First-principles data

Measurements on unstrained AgIn2 (γ, CuAl2 type (C16), I4/mcm) find a = 6.87, c = 5.6 Å. Calculations on CuAl2-type AgIn2 (+3.6% biaxial strain in the (100) plane) with PBEsol yield a unit-cell edge length c of 5.791 Å, a theoretical density of 8.397 g cm⁻³, an average nearest-neighbor distance ⟨d_NN⟩ of 2.923 Å, a smallest first-neighbour distance of indium of 2.937 Å, a maximum first-shell bond length around indium of 3.759 Å and an out-of-plane strain ε_⊥ for the (100) orientation of -3.980 %. Calculations on Br2 Cs1 I1 Pb1 (P4/mmm) (Pmmm order) with PBEsol yield a unit-cell edge length c of 5.867 Å, a theoretical density of 4.827 g cm⁻³ and an average nearest-neighbor distance ⟨d_NN⟩ of 3.216 Å. In the lab, unstrained Cd (distorted hexagonal, P63/mmc) shows a density of 8.65 g/cm³. In the lab, unstrained Cd (hcp, P63/mmc) shows a = 2.979, c = 5.616 Å (polycrystal, 298 K, powder x-ray diffraction). With PBEsol, we obtain for hcp Cd (P63/mmc) (-1.5% biaxial strain in the (0001) plane) (remark: doubtful: the k-mesh, or the interpolation on it, may be too coarse) a unit-cell edge length c of 5.660 Å, a theoretical density of 9.167 g cm⁻³, a maximum first-shell bond length around cadmium of 3.283 Å and an out-of-plane strain ε_⊥ for the (0001) orientation of 0.567 %. Calculations on Ge2 Pd1 Sr1 Zn1 (I-4m2) (-1.5% uniaxial strain along [100]) with PBE yield a unit-cell edge length c of 10.80 Å, a theoretical density of 6.644 g cm⁻³, an average nearest-neighbor distance ⟨d_NN⟩ of 2.718 Å, a smallest first-neighbour distance of zinc of 2.566 Å, a maximum first-shell bond length around zinc of 2.591 Å and a mean lateral strain ε_lat of 0.354 %. Calculations on Al2 In3 N6 Sc1 (P31m) (-0.8% uniaxial strain along [11-20]) with PBE yield a unit-cell edge length c of 5.501 Å, a theoretical density of 5.283 g cm⁻³, an average nearest-neighbor distance ⟨d_NN⟩ of 1.997 Å, a smallest first-neighbour distance of nitrogen of 1.890 Å, a maximum first-shell bond length around nitrogen of 2.201 Å and a mean lateral strain ε_lat of 0.242 %. With PBEsol, we obtain for ordered OsGe0.25Si0.75 (R3) (+3% biaxial strain in the (11-20) plane) a unit-cell edge length c of 8.616 Å, a theoretical density of 13.39 g cm⁻³, an average nearest-neighbor distance ⟨d_NN⟩ of 2.395 Å, a smallest first-neighbour distance of osmium of 2.375 Å, a maximum first-shell bond length around osmium of 3.046 Å and an out-of-plane strain ε_⊥ for the (11-20) orientation of -2.055 %. With PBEsol, we obtain for Hg7S5Se2 (I-4m2) (remark: doubtful) a unit-cell edge length c of 41.58 Å. When unstrained CuInS2 (chalcopyrite, I-42d) is measured, the density is 4.75 g/cm³. When unstrained CuInS2 (P-4m2) is measured, a = 3.932, c = 5.498 Å (single crystal, single-crystal X-ray diffraction). Calculations on CuAu-type CuInS2 (-1% uniaxial strain along [100]) with PBEsol yield a unit-cell edge length c of 5.489 Å, a theoretical density of 4.859 g cm⁻³, an average nearest-neighbor distance ⟨d_NN⟩ of 2.332 Å, a smallest first-neighbour distance of copper of 2.282 Å, a maximum first-shell bond length around copper of 2.285 Å and a mean lateral strain ε_lat of 0.332 %. Experiment gives Se (R-3) c = 4.47 Å (rhombohedral, X-ray diffraction). With r2SCAN+D3(BJ), we obtain for Se (R-3) (remark: doubtful) a unit-cell edge length c of 4.481 Å. Experimentally, unstrained Hf5Ge3 (P63/mcm) has c = 5.542 Å (polycrystal, powder X-ray diffraction). With r2SCAN, we obtain for Hf5Ge3 (P63/mcm) (-1.5% biaxial strain in the (10-10) plane) a unit-cell edge length c of 5.439 Å, a theoretical density of 12.47 g cm⁻³, an average nearest-neighbor distance ⟨d_NN⟩ of 2.704 Å, a smallest first-neighbour distance of hafnium of 2.688 Å, a maximum first-shell bond length around hafnium of 3.525 Å and an out-of-plane strain ε_⊥ for the (10-10) orientation of 0.970 %. With PBE, we obtain for Ag1 O4 Sr2 (I4/mmm) (+0.5% uniaxial strain along [100]) a unit-cell edge length c of 12.45 Å, a theoretical density of 5.489 g cm⁻³, an average nearest-neighbor distance ⟨d_NN⟩ of 2.157 Å, a smallest first-neighbour distance of strontium of 2.421 Å, a maximum first-shell bond length around strontium of 2.919 Å and a mean lateral strain ε_lat of -0.086 %. Calculations on ordered Ge0.5Sn0.5Se (P4mm) with rev-vdW-DF2 (remark: doubtful) yield a unit-cell edge length c of 4.122 Å. With PBE, we obtain for Zn5Se4Te (I-4m2) (-1% biaxial strain in the (100) plane) a unit-cell edge length c of 28.75 Å, a theoretical density of 5.239 g cm⁻³, an average nearest-neighbor distance ⟨d_NN⟩ of 2.497 Å, a smallest first-neighbour distance of tellurium of 2.615 Å, a maximum first-shell bond length around tellurium of 2.621 Å and an out-of-plane strain ε_⊥ for the (100) orientation of 0.730 %. Experimentally, unstrained CaCN2 (F5_1 type, R-3m) has a = 3.68, c = 14.88 Å. Experimentally, unstrained CaCN2 (hexagonal, R-3m) has a density of 2.29 g/cm³ (298 K). With PBE, we obtain for CaCN2 (R-3m) (-1.2% uniaxial strain along [11-20]) a unit-cell edge length c of 14.90 Å, a theoretical density of 2.252 g cm⁻³, an average nearest-neighbor distance ⟨d_NN⟩ of 1.546 Å, a smallest first-neighbour distance of carbon of 1.237 Å, a maximum first-shell bond length around carbon of 1.237 Å and a mean lateral strain ε_lat of 0.277 %. With PBE, we obtain for As1 Bi1 K4 Zn1 (R3m) (+0.5% biaxial strain in the (10-10) plane) a unit-cell edge length c of 28.55 Å, a theoretical density of 2.848 g cm⁻³, an average nearest-neighbor distance ⟨d_NN⟩ of 3.052 Å, a smallest first-neighbour distance of arsenic of 2.318 Å, a maximum first-shell bond length around arsenic of 2.318 Å and an out-of-plane strain ε_⊥ for the (10-10) orientation of -0.276 %. With r2SCAN, we obtain for ordered AgTa0.5Nb0.5O3 (R3) (+1.6% biaxial strain in the (11-20) plane) a unit-cell edge length c of 14.03 Å, a theoretical density of 7.852 g cm⁻³, an average nearest-neighbor distance ⟨d_NN⟩ of 2.011 Å, a smallest first-neighbour distance of tantalum of 1.890 Å, a maximum first-shell bond length around tantalum of 2.163 Å and an out-of-plane strain ε_⊥ for the (11-20) orientation of -1.534 %. Calculations on ordered Ga0.125Al0.875P (R3m) (-1% biaxial strain in the (11-20) plane) with PBEsol yield a unit-cell edge length c of 74.98 Å, a theoretical density of 2.607 g cm⁻³, an average nearest-neighbor distance ⟨d_NN⟩ of 2.351 Å, a smallest first-neighbour distance of aluminum of 2.350 Å, a maximum first-shell bond length around aluminum of 2.363 Å and an out-of-plane strain ε_⊥ for the (11-20) orientation of 0.675 %. With PBE, we obtain for Pb2ZrTiO6 (Amm2) (remark: doubtful) a unit-cell edge length c of 8.879 Å. Experiment gives unstrained W2C (β) a density of 17.2 g/cm³. Experiment gives unstrained W2C (ε-Fe2N type, P-31m) a = 5.19, c = 4.724 Å (powder, neutron diffraction). With r2SCAN, we obtain for W2C (P-31m) (+2.4% biaxial strain in the (10-10) plane) a unit-cell edge length c of 4.863 Å, a theoretical density of 16.32 g cm⁻³, an average nearest-neighbor distance ⟨d_NN⟩ of 2.114 Å, a smallest first-neighbour distance of carbon of 2.105 Å, a maximum first-shell bond length around carbon of 2.166 Å and an out-of-plane strain ε_⊥ for the (10-10) orientation of -1.912 %. In experiments on PbTiO3 (P4mm), a = 3.901, c = 4.15 Å (300 K, synchrotron powder XRD). Calculations on tetragonal perovskite PbTiO3 with PBEsol (remark: doubtful) yield a unit-cell edge length c of 4.193 Å. Calculations on Al1 B1 Sb2 (P-6m2) with PBE+D3(BJ) (remark: doubtful) yield a unit-cell edge length c of 7.829 Å. Calculations on Bi1 Fe2 O6 Ti1 (R3) (+2.4% uniaxial strain along [1-100]) with PBEsol (remark: not the ground state) yield a unit-cell edge length c of 14.07 Å, a theoretical density of 6.693 g cm⁻³, an average nearest-neighbor distance ⟨d_NN⟩ of 1.977 Å, a smallest first-neighbour distance of iron of 1.940 Å and a mean lateral strain ε_lat of -0.920 %. Calculations on As7 Ga6 In1 (R3m) (+1.6% biaxial strain in the (11-20) plane) with PBEsol yield a unit-cell edge length c of 70.61 Å, a theoretical density of 5.226 g cm⁻³, an average nearest-neighbor distance ⟨d_NN⟩ of 2.483 Å, a smallest first-neighbour distance of arsenic of 2.469 Å, a maximum first-shell bond length around arsenic of 2.657 Å and an out-of-plane strain ε_⊥ for the (11-20) orientation of -0.875 %. Calculations on YSc2AlN4 (I4/mmm) (+1% uniaxial strain along [100]) with PBEsol yield a unit-cell edge length c of 8.759 Å, a theoretical density of 4.722 g cm⁻³, an average nearest-neighbor distance ⟨d_NN⟩ of 2.136 Å, a smallest first-neighbour distance of scandium of 2.187 Å, a maximum first-shell bond length around scandium of 2.313 Å and a mean lateral strain ε_lat of -0.199 %.